First-principles data

Sn4SSeTe2 (Cmmm) / DFT (PBEsol) / volume per atom 28.1 Å3/atom
GaBPAs (Pmm2) / DFT (PBEsol) / volume per atom 16.6 Å3/atom
ZnRhTe (F-43m) / SOGGA / density of electronic states g(E) within roughly 0.2 eV on either side of the Fermi level 0.456 states/eV per atom / mean Fermi speed 6.484 10⁵ m/s / G_VRH 21.98 GPa / E_VRH 62.36 GPa / elastic modulus C11 153.4 GPa / elastic modulus C12 114.8 GPa
tin copper oxide SnCu3O4 (Amm2) / DFT (r2SCAN) / theoretical VBM–CBM gap 0.00 eV
scandium gallium tin oxide Sc2Ga2SnO8 (C2/m) / evGW0@r²SCAN / theoretical minimum direct energy gap 5.517 eV
cobalt aluminum silicide Co6Al5Si (Cmmm) / SevenNet-l3i5 (machine-learned potential) / lowest optical phonon frequency at Γ (imaginary shown as negative) 126.7 cm^-1
scheelite-type calcium molybdenum oxide (I4_1/a) / rVV10 / volume per atom 13.2 Å3/atom; vs observed: volume 12.98 Å³/atom (diffraction)
magnesium chromium gallium oxide MgCrGaO4 (Imma) / DFT (r2SCAN) (remark: not the ground state) / direction-averaged hole mass m_h (harmonic mean) 2.368 m_0 / maximum site-projected spin moment 2.862 Bohr magnetons / median of the optical transition energies 7.921 eV
Mo-Ru compound MoRu8 (I4/mmm) / DFT (r2SCAN) / elastic modulus C33 473.2 GPa / elastic modulus C44 236.3 GPa / ν_H 0.274 / longitudinal acoustic velocity (polycrystalline average) 6.773 km/s / aggregate shear-wave velocity V_S 3.781 km/s / elastic Debye temperature θ_D 522.8 K
C5H9NO6S (P-1) / HSE06+D3 / volume per atom 9.7 Å3/atom; vs observed: volume 10.08 Å³/atom (295 K, diffraction)
triclinic tetrathiafulvalene (C6H4S4), under 1.5 GPa / HSE06+D3(BJ) (remark: without LO-TO splitting) / highest phonon wavenumber at q = 0 (without LO–TO splitting) 3265 cm^-1
Hf-Co-In compound Hf2CoIn (P4/mmm), (100)-layered antiferromagnetic order / DFT (r2SCAN) / magnetization M 0.00 μB per atom